formula	symmetry	case	functional	volume per atom [Å³ per atom]	observed
BaZrIr₆Si₄	P6/mmm	-	MACE-MPA-0 (machine-learned potential)	16.7	-
Ge₃HfTi₂O₉	P4mm	-	DFT (PBE)	13.5	-
ordered Sc₀.₂₅Ga₀.₇₅N	Pm-3m	-	rSCAN	10.0	-
rhombohedral Ba₂BiTaO₆	-	-	DFT (LDA)	15.3	-
Si3C2Sn	P3m1	-	DFT (PBE)	16.0	-
In₂NBr	R3m	under 1 GPa pressure	MACE-MPA-0 (machine-learned potential)	24.5	-
TaNbW₅Mo	R3m	biaxial ε_∥ = +1.6%, (0001) plane	DFT (r2SCAN)	16.7	-
AlGa3N4	Cm	Cm order with 46% unlike pairs	GFN1-xTB (tight binding)	12.8	-
ordered Mg₀.₂₅Zn₀.₇₅O	I-42m	-	DFT (PBE)	12.3	-
α-quartz silica	P3₁21	-	BKS (force field)	12.7	volume = 12.57 Å³/atom (diffraction)
Ni₂SeO	P4/mmm	under 7.5 GPa pressure	DFT (PBEsol)	11.6	-
HfSnO4	P-4m2	-	RPBE	12.1	-